Calculated properties

At the DFT-PBEsol level, InAl2As3 in Imm2 (+1% uniaxial strain along [001]) shows a mean atomic volume of 24.6 A^3/atom. At the DFT-PBEsol level, Ni4SbSn in P4mm shows a DOS near EF (about ±0.2 eV) of 0.697 states/eV per atom, a VRH shear modulus G of 53.01 GPa, a VRH Young's modulus of 142.7 GPa, a single-crystal elastic constant C11 of 201.5 GPa, a single-crystal elastic constant C12 of 120.5 GPa and a single-crystal elastic constant C13 of 123.3 GPa. At the MACE-MPA-0 (machine-learned potential) level, Au3Ti4 in I4/mmm shows a min. optical phonon freq. at Γ (imag. as negative) of 69.59 cm-1. According to DFT-r2SCAN, Nb2BiS6 in C2/m (-1.5% biaxial strain in the (001) plane) has a DOS near EF (about ±0.2 eV) of 0.155 states/eV per atom, an elastic strain energy of 4.704 meV atom⁻¹ and an avg. in-plane stress (+ = tension) of -2.110 GPa. According to HSE12s, carbon disulfide in Cmce has a calculated Eg of 4.22 eV. According to PET-OMat-S (machine-learned potential), Re3Ir in Pm-3m (-2% biaxial strain in the (001) plane) has a mean atomic volume of 14.6 A^3/atom. According to DFT-PBEsol, Al2CuPS2 in I-4m2 has a hole effective mass (harmonic mean over directions) of 0.593 mₑ. According to DFT-PBEsol, manganese telluride in P63/mmc (remark: not the ground state) has a polycrystalline longitudinal elastic wave velocity vl of 3.410 km s⁻¹, a polycrystalline shear wave velocity of 2.026 km s⁻¹ and a Debye temperature derived from elastic moduli of 242.8 K. Experimentally, MnTe (hexagonal, P63/mmc) has a longitudinal speed of sound of 3.32 km/s (306 K, in 40 kOe magnetic field), a transverse speed of sound of 1.83 km/s (81 K, in 40 kOe magnetic field) and a Debye temperature of 160 K. According to DFT-PBEsol, Al7Mn2 in C2/m has a mean atomic volume of 14.0 A^3/atom. According to DFT (LDA), Hg4STe3 in P-43m ((001) in-plane biaxial strain of +1.5%) has a calculated Eg of 0.00 eV. According to DFT-PBEsol, tin monoselenide in F-43m has a total energy with respect to the I4/mmm structure of 277.8 meV atom⁻¹. At the PET-MAD-S 1.6 (machine-learned potential) level, BiCsH in C2/m shows a min. optical phonon freq. at Γ (imag. as negative) of 29.77 cm-1. According to CHGNet 0.3.0 (machine-learned potential), AlB4Ti in P6/mmm ((11-20) in-plane biaxial strain of +3%) has an elastic strain energy of 10.11 meV atom⁻¹ and an avg. in-plane stress (+ = tension) of 5.749 GPa. At the DFT-PBEsol level, HfZnBi in I4/mmm shows a DOS near EF (about ±0.2 eV) of 0.448 states/eV per atom. At the DFT-PBEsol level, CoCu3 in Pm-3m shows a single-crystal elastic constant C12 of 160.7 GPa, a single-crystal elastic constant C44 of 101.6 GPa, a max. atomic spin moment ms of 1.350 μ_B, a νH of 0.348, a polycrystalline longitudinal elastic wave velocity vl of 5.276 km s⁻¹ and a polycrystalline shear wave velocity of 2.544 km s⁻¹. According to DFT-PBEsol, Sc4FeCo3 in P4/mmm has a crystal density of 5.909 g/cm³, an average nearest-neighbor distance of 2.648 Å, a lattice constant a of 3.071 Å, a unit-cell parameter c of 12.29 Å and a mean distance d_avg of the 8 nearest atoms from the Fe site of 2.649 Å. At the DFT-HSE06 level, CaFS in C2/m shows an effective mass of electrons of 0.78 mₑ. According to GW (G0W0 from r2SCAN), Ga3Al4P6As in R3m has a calculated Eg of 1.86 eV. According to DFT-HSE06, As2GaIn4P3 in Imm2 ((001) in-plane biaxial strain of +1%) has a calculated Eg of 1.02 eV. At the WC level, magnesium titanate in Cmcm (with the lattice vectors of MgSiO3) shows a hole effective mass (harmonic mean over directions) of 0.732 mₑ. According to DFT-PBEsol, Ni2Rh5 in I4/mmm (P = 6 GPa) has a DOS near EF (about ±0.2 eV) of 1.532 states/eV per atom and a max. atomic spin moment ms of 0.004 μ_B. At the HSE06+D3 level, selenium dioxide in Pmc21 ((010) in-plane biaxial strain of -2%) shows a mean atomic volume of 14.4 A^3/atom. Measurements on unstrained SeO2 (P42/mbc) find a volume of 14.65 Å³/atom (173 K, diffraction). At the DFT-r2SCAN level, Br6Rb3Sb in Fm-3m shows a mean atomic volume of 43.0 A^3/atom. At the mBEEF level, UPd2Si2 in I4/mmm shows a mean atomic volume of 16.3 A^3/atom. Measurements on it find a volume of 17.67 Å³/atom (diffraction).